Calculated properties

Task: estimate the RPBE result for C15 ZrMo2.
Answer: E_f -0.14 eV/atom
As measured, it has a formation enthalpy of -17.4 kJ/mol (powder, high-temperature direct synthesis calorimetry).

Task: estimate the r²SCAN0 result for GdCd4O(BO3)3 (space group Cm).
Answer: E_f -2.26 eV/atom

Q: What does vdW-DF2 give for rhombohedral Co3Sn2S2 (space group R-3m)?
A: The E_f is -0.23 eV/atom.

Q: What does HSE06, corrected for spin-orbit coupling give for defect chalcopyrite mercury gallium sulfide?
A: The E_f is -0.67 eV/atom.

Q: What does LAK give for C15 ytterbium dialuminide?
A: The E_f is -0.49 eV/atom.

Task: estimate the RPBE result for cubic perovskite potassium manganese trifluoride (space group Pm-3m).
Answer: E_f -2.54 eV/atom

Q: What does r²SCAN+rVV10, corrected for spin-orbit coupling give for chalcopyrite-type zinc tin antimonide?
A: The E_f is -0.08 eV/atom.

Task: estimate the HSE06 result for cervantite (antimony(III,V) oxide).
Answer: E_f -1.33 eV/atom
In the lab, it shows a formation enthalpy of -453.6 kJ/mol, or -1.567 eV/atom (298 K, Kubaschewski thermochemical tables).

Task: estimate the r2SCAN result for marcasite iron ditelluride (space group Pnnm).
Answer: E_f -0.07 eV/atom
In the lab, it shows a formation enthalpy of -17.3 kcal/mol (ε, 298 K).

Task: estimate the revPBE result for rhombohedral CdCl2 (cadmium(II) chloride) (space group R-3m) (remark: it relaxed far from the starting structure).
Answer: E_f -1.08 eV/atom
As measured, it has a formation enthalpy of -391.5 kJ/mol, or -1.353 eV/atom (C19, 298.15 K).

Q: What does PET-OMATPES (a learned potential that was trained on r²SCAN), at its own relaxed structure and not DFT's give for rock-salt silver(I) bromide (space group Fm-3m)?
A: The E_f is -0.45 eV/atom.
Experimentally, AgBr (Fm-3m) has a formation enthalpy of -23.99 kcal/mol (298 K).

Q: What does PBEsol give for CsTi3Bi5 (space group P6/mmm)?
A: The E_f is -0.34 eV/atom.

Task: estimate the r2SCAN result for trigonal PdTe2 (palladium ditelluride) (space group P-3m1).
Answer: E_f -0.34 eV/atom
When it is measured, the formation enthalpy is -75.75 kJ/mol (298.15 K, solution calorimetry).

Task: estimate the PBE+D3 result for α-BaZn2As2 (space group Pnma).
Answer: E_f -0.69 eV/atom

Task: estimate the PET-OMat (a learned potential that was trained on PBE), at its own relaxed structure and not DFT's result for tistarite (titanium sesquioxide).
Answer: E_f -2.86 eV/atom
In the lab, it shows a formation enthalpy of -1520 kJ/mol (298 K).

Q: What does HSE06+D3 give for demicheleite-(Cl) (bismuth sulfide chloride)?
A: The E_f is -0.76 eV/atom.
Experiment gives BiSCl (Pnma) a formation enthalpy of -0.717 eV per atom (give or take 0.023, at 298 K, from decomposition pressures).

Task: estimate the BEEF-vdW result for trigonal Cs3Bi2Br9 (caesium bismuth bromide) (space group P-3m1).
Answer: E_f -1.33 eV/atom

Task: estimate the BEEF-vdW, with its ensemble's spread result for tetragonal Ti2Ag (space group I4/mmm).
Answer: E_f -0.03 eV/atom
As measured, it has a formation enthalpy of -6.901 kJ/mol (powder, direct synthesis calorimetry).

Q: What does r²SCAN+U give for hexagonal Mn2Mo3O8 (space group P63mc)?
A: The E_f is -1.96 eV/atom.

Task: estimate the r²SCAN+rVV10 result for scheelite-type zirconium orthogermanate.
Answer: E_f -2.88 eV/atom

Task: estimate the HSEsol result for rock-salt caesium fluoride.
Answer: E_f -2.73 eV/atom
Measurements on it find a formation enthalpy of -553 kJ/mol (298 K).

Task: estimate the r²SCAN-L result for ZrSe3 (space group P21/m).
Answer: E_f -1.18 eV/atom

Q: What does revPBE give for Be3Al2Si6O18 (space group P6/mcc)?
A: The E_f is -2.67 eV/atom.
Measurements on Be3Al2Si6O18 (P6/mcc) find a formation enthalpy of -9007 kJ/mol (beryl, 298 K).

Task: estimate the LDA result for CsInTe2 (space group C2/c) (remark: it relaxed far from the starting structure).
Answer: E_f -0.72 eV/atom